Simulation summary

monoclinic Hg2As3Br [No. 15]; PET-MAD-S 1.6+D3(BJ) (machine-learned potential); V/N: 25.5 Å^3/atom
orthorhombic YGa [No. 63]; GGA-PBEsol (remark: without LO-TO splitting); maximum zone-center phonon frequency (no LO-TO splitting): 204 cm⁻¹
YCo2SiAs [Fmm2]; HSE; net spin moment: 0.52 μB/atom
trigonal MgHg2S3 [No. 156]; AM05 (remark: doubtful: the gap is so narrow that the bands may be inverted); effective mass of electrons: 0.05 m_0
monoclinic Li3PTeSe3 [No. 8], biaxially strained by +1.5% in the (100) plane; r²SCAN (remark: without LO-TO splitting); maximum zone-center phonon frequency (no LO-TO splitting): 419 cm⁻¹
tetragonal IrPt3 [No. 123]; mBEEF; V/N: 14.4 Å^3/atom
hexagonal TiZrWN3 [No. 174]; PBEsol+DMFT; calculated band gap Eg: 0.00 eV
LiIrTe2 [P-3m1]; PET-OMAD-S (machine-learned potential) (remark: without LO-TO splitting); maximum zone-center phonon frequency (no LO-TO splitting): 331 cm⁻¹
orthorhombic Zn5STe4 [No. 44]; PET-OMAD-S (machine-learned potential); B0: 52 GPa
monoclinic TaNbWRu3 [No. 6]; GGA-PBEsol; electronic density of states near the Fermi level (within about 0.2 eV): 0.475 states/eV per atom; Hill shear modulus: 99.76 GPa; Young's modulus (Voigt–Reuss–Hill average): 267.6 GPa; Drude plasma energy ħω_p averaged over directions: 3.536 eV; orientationally averaged ρλ figure of merit: 17.56 10⁻¹⁶ Ω m²; Poisson's ratio (Hill): 0.341
hexagonal ScCuSn [No. 186]; r²SCAN (remark: doubtful); e-ph resistivity at 300 K (I ∥ ab): 16.92 uOhm cm; e-ph resistivity at 300 K (I ∥ c): 48.25 uOhm cm; electron-phonon coupling parameter: 0.066; mean free path of electrons at 300 K: 30.70 nm
hexagonal W2RhC [No. 194]; HSE (remark: doubtful: it includes the strain energy of another functional's geometry); formation energy: 0.00 eV atom⁻¹
monoclinic Nb2Mo4IrGa [No. 6]; GGA-PBEsol; formation energy: -0.21 eV atom⁻¹
rhombohedral InAl5P6 [No. 146]; GFN1-xTB (tight binding); V/N: 22.3 Å^3/atom
hexagonal Ti3Mo3Ge2Si [No. 189], +2% uniaxial strain parallel to [0001]; r²SCAN; lowest ω_opt(Γ) (< 0 if imaginary): 118.7 cm⁻¹
tetragonal SrAcGaO4 [No. 107]; GGA-PBEsol; elastic-constant Debye temperature TD: 408.6 K
orthorhombic Fr2CdTe2 [No. 72]; r²SCAN+D3(BJ)-ATM (remark: doubtful: it includes the strain energy of another functional's geometry); formation energy: -1.04 eV atom⁻¹
NbV2MoB4 [Amm2]; HSE; V/N: 9.8 Å^3/atom
tetragonal NbZn6Sn [No. 123]; r²SCAN+SOC; V/N: 16.2 Å^3/atom
chalcopyrite copper gallium diselenide [No. 122]; GGA-PBEsol; V/N: 21.5 Å^3/atom; vs experiment: volume = 21.76 Å³/atom (293 K, diffraction)
trigonal V2TiSiC4 [No. 156]; PET-OMAD-S (machine-learned potential); B0: 194 GPa
hexagonal Nb2CuC [No. 194]; SevenNet-l3i5 (machine-learned potential); V/N: 14.4 Å^3/atom
TiSn2Se6 [C2/m], -3.6% uniaxial strain along [010], other dimensions held; rVV10; electronic density of states near the Fermi level (within about 0.2 eV): 0.360 states/eV per atom; elastic strain energy: 9.360 meV/atom; uniaxial stress (tension positive): -3.252 GPa
tetragonal TaNbSi2P2 [No. 99]; r²SCAN; electron-phonon resistivity at 300 K: 49.2 uOhm cm
tetragonal TaNb6Pd [No. 139]; PET-MAD-S 1.6 (machine-learned potential); lowest ω_opt(Γ) (< 0 if imaginary): 98.22 cm⁻¹
Ca2NiN2 [I4/mmm]; r²SCAN+rVV10; V/N: 15.1 Å^3/atom; vs experiment: volume = 15.56 Å³/atom (297 K, diffraction)
orthorhombic Nb2VAu [No. 40], lattice fixed to that of Nb2VRh; HSE; electronic density of states near the Fermi level (within about 0.2 eV): 0.573 states/eV per atom; spin polarization around the Fermi energy: 18.83 %; max. atomic spin moment ms: 1.585 μB
orthorhombic Al2BAs2Sb [No. 44], lattice fixed to that of Ga2BAs2Sb; r²SCAN; mean nearest-neighbour distance: 2.247 Å; average Al-site bond length (4 nearest neighbors): 2.495 Å
In2Al3P5 [I-4m2], at 3 GPa; PBE0 (remark: without LO-TO splitting); maximum zone-center phonon frequency (no LO-TO splitting): 473 cm⁻¹
hexagonal BaCaO2 [No. 194]; GGA-PBEsol; elastic-constant Debye temperature TD: 396.9 K
AlB2-type zirconium diboride [No. 191], shear strain of +6.75% between the [11-20] and [1-100] directions; HSE; lowest ω_opt(Γ) (< 0 if imaginary): 439.2 cm⁻¹
tetragonal gallium phosphide [No. 136]; GGA-PBEsol; elastic-constant Debye temperature TD: 370.5 K; vs experiment: GaP (zincblende, F-43m): Debye temperature = 468 K